Calculated properties

PBEsol gives hexagonal BSiSnZr₆ (P6̄, hexagonal) an a-axis lattice constant of 7.439 Å, a unit-cell edge length c of 3.609 Å, a crystal density of 6.768 g/cm^3 and an avg. NN distance rNN of 2.693 Å.
GFN1-xTB (tight binding) predicts that rhombohedral ordered Sn₀.₂Ge₀.₁Si₀.₇ (R3m, rhombohedral) (under biaxial strain of +1.5% in the (0001) plane) has a volume of 24.5 Å³ per atom.
GFN1-xTB (tight binding) gives monoclinic ordered GaP₀.₅As₀.₅ (Pm, monoclinic) (under biaxial strain of +2.4% in the (010) plane) a volume of 24.0 Å³ per atom.
rev-vdW-DF2 predicts that monoclinic CPbSi₃ (C2/m, monoclinic) has a min. C–1NN distance of 1.563 Å and a maximum first-shell C–neighbour separation r_max of 1.563 Å.
LDA gives a free-standing 2D crystal of BrNW a DOS near EF (about ±0.2 eV) of 0.493 states/eV per atom.
GW (G0W0@PBEsol) gives CaF2 (Fm-3m) a computed VBM–CBM gap of 10.65 eV. Experimentally, it has a band gap of 12.0 eV.
MACE-MPA-0 (machine-learned potential) predicts that tetragonal ordered Na₀.₅Li₀.₅LuO₂ (I4̄m2, tetragonal) has an elastic stiffness constant C44 of 71.53 GPa.
MS2 predicts that hexagonal trilithium antimonide has a volume of 19.4 Å³ per atom. In experiments on it, the volume is 19.88 Å³/atom (diffraction).
PBEsol predicts that monoclinic cobalt monogermanide (under biaxial strain of -0.8% in the (001) plane) has a computed VBM–CBM gap of 0.00 eV. In the lab, unstrained CoGe (P213) shows a band gap of 0 eV (metallic, no gap).
PET-MAD-S 1.6 (machine-learned potential) gives tetragonal CaMgSe₈Te₂ (I4̄, tetragonal) a volume of 26.5 Å³ per atom.
r2SCAN+rVV10 gives rhombohedral C₂HfN₃Nb₄ (R3m, rhombohedral) a computed VBM–CBM gap of 0.00 eV.
Stillinger-Weber (force field) predicts that tetragonal Hg₂Se₃Zn (I4̄m2, tetragonal) has a volume of 26.2 Å³ per atom.
r2SCAN+D3(BJ) predicts that trigonal S₄SnTi (P3m1, trigonal) has a computed VBM–CBM gap of 0.72 eV.
HSE06@PBE predicts that cubic KF (potassium fluoride) (Fm3̄m, cubic) has a computed Eg^dir of 8.425 eV. Measurements on it find a band gap of 10.7 eV (rocksalt).
PBEsol predicts that tetragonal N₃Sc₂Y (I4/mmm, tetragonal) has an a-axis lattice constant of 3.274 Å, a unit-cell edge length c of 13.79 Å, a crystal density of 4.961 g/cm^3, an avg. NN distance rNN of 2.215 Å, a min. Y–1NN distance of 2.315 Å and a maximum first-shell Y–neighbour separation r_max of 2.376 Å.
optB88-vdW predicts that trigonal HfSSe (P3̄m1, trigonal) has a softest optical mode frequency at q = 0 (negative if unstable) of -28.91 cm-1.
r2SCAN+D3(BJ) predicts that trigonal GaN₃ScY (P3m1, trigonal) has a softest optical mode frequency at q = 0 (negative if unstable) of 95.13 cm-1, an average ε∞ of 8.470 and a mean long-wavelength refractive index of 2.910.
PBEsol gives orthorhombic ordered Hf₀.₅Ti₀.₅Si₂ (Amm2, orthorhombic) (ε_[001] = +1%, uniaxial) a volume of 15.0 Å³ per atom.
PBE predicts that monoclinic Ge₃O₂S₂Ti₃ (C2, monoclinic) has a DOS near EF (about ±0.2 eV) of 0.610 states/eV per atom.
PBEsol predicts that VNbCP (P-6m2) (-1.6% biaxial strain in the (10-10) plane) has a DOS near EF (about ±0.2 eV) of 0.379 states/eV per atom, a strain-induced change in total energy of 9.106 meV atom⁻¹ and an average in-plane normal stress (+ tensile, − compressive) of -7.649 GPa.
revTPSS predicts that a free-standing 2D crystal of ordered In₀.₅Ga₀.₅Te has a computed VBM–CBM gap of 1.38 eV.
PBEsol gives cubic Co₇Ge₆Hf₄ (Im3̄m, cubic) (+4.5% [110]/[001] shear strain) a DOS near EF (about ±0.4 eV) of 0.451 states/eV per atom, a strain-induced change in total energy of 11.37 meV atom⁻¹ and a shearing stress of 5.915 GPa.
PBE+D3 predicts that tetragonal AuLiO (I4/mmm, tetragonal) has a volume of 13.3 Å³ per atom.
PBEsol gives CaAl2Ge2 (P-3m1) a ρλ along the c-axis of 99.45 10⁻¹⁶ Ω m².